Calculated properties

Calculations on rhombohedral Mg2Cd5Te7 (R3m, rhombohedral) with MACE-MPA-0+D3(BJ) (machine-learned potential) (remark: without LO-TO splitting) yield a highest Γ-point phonon frequency of 252 cm^-1.
Calculations on orthorhombic WCoPt (Imm2, orthorhombic) (+2% uniaxial strain along [010], other dimensions held) with PET-OMat-S (machine-learned potential) yield a lowest zone-center optical phonon frequency (negative if imaginary) of 105.5 cm^-1.
With HSE06 hybrid DFT, we obtain for tetragonal Rb2TiBrCl5 (I4mm, tetragonal) a theoretical VBM–CBM gap of 3.07 eV.
Calculations on IrRhZnAl (F-43m) with HSEsol+SOC yield a theoretical VBM–CBM gap of 0.00 eV.
With r2SCAN meta-GGA, we obtain for CdZn7S5Se3 (P3m1) a volume per atom of 21.4 Å³/atom.
With r2SCAN meta-GGA, we obtain for hexagonal barium disilicide (P6/mmm, hexagonal) (-1% biaxial strain in the (11-20) plane) (remark: without LO-TO splitting) a highest Γ-point phonon frequency of 424 cm^-1. In the lab, BaSi2 (orthorhombic, Pnma) shows a highest zone-centre phonon of 486 cm⁻¹ (film, Raman microscopy).
Calculations on moissanite-6H (silicon carbide) (+1% biaxial strain in the (10-10) plane, other dimensions held) with LC-ωPBE yield a theoretical direct band gap of 9.147 eV. As measured, unstrained SiC (3C, F-43m) has a smallest direct gap of 6.0 eV (298 K).
Calculations on orthorhombic MgIr3 (Imm2, orthorhombic) (at 12 GPa) with DFT (PBEsol) yield a D(E) averaged from about 0.2 eV below to about 0.2 eV above EF of 0.435 states/eV per atom and a mean Fermi velocity ⟨vF⟩ of 5.857 10⁵ m/s.
Calculations on Y3MoRu4 (P4/mmm) with HSEsol yield a theoretical VBM–CBM gap of 0.00 eV.
Calculations on orthorhombic Li2MgBr3Cl (Amm2, orthorhombic) with DFT (PBEsol) yield a longitudinal sound velocity vl (polycrystalline) of 3.549 km s⁻¹, an aggregate shear-wave velocity VS of 2.095 km s⁻¹ and a ΘD (elastic) of 246.3 K.
Calculations on RbTlPdF3Br (Pm) (+2% biaxial strain in the (001) plane) with HSE06 hybrid DFT yield a theoretical VBM–CBM gap of 3.01 eV.
With HSEsol+SOC, we obtain for tetragonal TiRh2Al (I4/mmm, tetragonal) a volume per atom of 13.6 Å³/atom.